Computed values

Within PBEsol, magnesium cadmium oxide (MgCdO2) (space group R3m) (at 4 GPa) is found to have a theoretical Eg^dir of 0.714 eV. In experiments on BN (hexagonal (h-BN), P63/mmc), the smallest direct gap is 6.4 eV (film, 300 K, photocurrent spectroscopy). Within MN12-SX, r-boron nitride (space group R3m) (at 1 GPa) is found to have a theoretical Eg^dir of 6.317 eV. Within HISS, Ga7P2As3Sb2 (space group R3m) is found to have a theoretical Eg^dir of 0.724 eV and a harmonic mean of the directional hole effective masses of 0.194 mₑ. Within HSE06, BeZn3S2Se2 (space group Cmm2) (+0.5% biaxial strain in the (001) plane) is found to have a theoretical Eg^dir of 3.261 eV. cesium rubidium gold bromide (CsRb5Au2Br4) (space group C2/m) (-1% biaxial strain in the (001) plane) was studied in DSH+SOC, where its theoretical Eg^dir equals 4.764 eV. Within HSE06, cesium rubidium thallium chloride (Cs2RbTlCl4) (space group I4/mmm) (-1% uniaxial strain along [001]) is found to have a theoretical Eg^dir of 4.977 eV, a strain energy of 0.390 meV per atom and a σ_uniaxial (tensile > 0) of -0.323 GPa. CdSiF6 (space group Fm-3m) (at 16 GPa) was studied in HISS, where its theoretical Eg^dir equals 9.886 eV. In4NP3 (space group P-4m2) was studied in HSE06, where its theoretical Eg^dir equals 0.600 eV. AlB2N3 (space group Cm) was studied in rev-vdW-DF2, where its theoretical Eg^dir equals 3.276 eV. wurtzite-derived beryllium silicon nitride (-0.8% biaxial strain in the (001) plane) was studied in GW (G0W0 from r²SCAN), where its theoretical Eg^dir equals 7.120 eV. lithium bismuth sulfide (LiBiS2) (space group R-3m) was studied in HSE06, where its theoretical Eg^dir equals 2.030 eV. Within TASK, GeTe2 (germanium ditelluride) (space group Fdd2) (-3% biaxial strain in the (001) plane) is found to have a theoretical Eg^dir of 1.224 eV. Measurements on InP (P63mc) find a band gap of 1.42 eV (nanostructure, 300 K, photoluminescence). Within r²SCAN0, WZ indium phosphide is found to have a theoretical Eg^dir of 2.457 eV. Within HISS+SOC, BeZn2Se3 (space group Imm2) is found to have a theoretical Eg^dir of 3.450 eV. Within B3LYP, Cd2SSe (space group P-4m2) (+4.5% biaxial strain in the (110) plane) is found to have a theoretical Eg^dir of 1.640 eV. Within HSE06, CdMgS2 (space group Pmn21) (+1.2% uniaxial strain along [001]) is found to have a theoretical Eg^dir of 3.012 eV.